crystal; symmetry; system; functional; remark; result; observed
Ga5P3As2; Imm2, orthorhombic; -; GGA-PBEsol; -; volume per atom 21.1 A^3/atom; -
CsRbNa2Ti2O6; Amm2, orthorhombic; +2.4% strain applied along the [100] axis; MACE-MPA-0 (machine-learned potential); -; "strain energy per atom 5.123 meV per atom; longitudinal stress in uniaxial tension (+) or compression (−) 4.209 GPa"; -
ScInS3; P2_1/m, monoclinic; -; r2SCAN+D3(BJ); -; volume per atom 24.4 A^3/atom; -
Zn3Sb6SeS2; Cm, monoclinic; -; vdW-DF3-opt2; doubtful: it includes the strain energy of another functional's geometry; formation energy -0.25 eV atom⁻¹; -
SnCdS2; Pm, monoclinic; lattice parameters set to SnGeS2 values; mBEEF; -; computed bandgap 0.71 eV; -
CsScGeBr6; P312, trigonal; -; r²SCAN; -; formation energy -1.66 eV atom⁻¹; -
MgTe; F-43m; +0.8% biaxial strain in the (001) plane; PET-OMat-S (machine-learned potential); -; volume per atom 34.7 A^3/atom; unstrained MgTe (P63mc): volume = 33.00 Å³/atom (diffraction)
Ti3NbB4; Cm; -; RPA@r2SCAN; -; formation energy -0.84 eV atom⁻¹; -
LuZr4; I4/m; -; r2SCAN+SOC; -; volume per atom 24.1 A^3/atom; -
PbHg3TeSe3; Cm, monoclinic; -; r²SCAN; -; computed bandgap 1.09 eV; -
Zn6S5Se; R3m, rhombohedral; -; r²SCAN; -; formation energy -0.96 eV atom⁻¹; -
Li4RaSb2; R-3m; -0.5% biaxial strain in the (0001) plane; HSE; -; "computed minimum vertical band gap 1.476 eV; strain energy per atom 0.315 meV per atom; mean biaxial stress (tension positive) -0.406 GPa"; -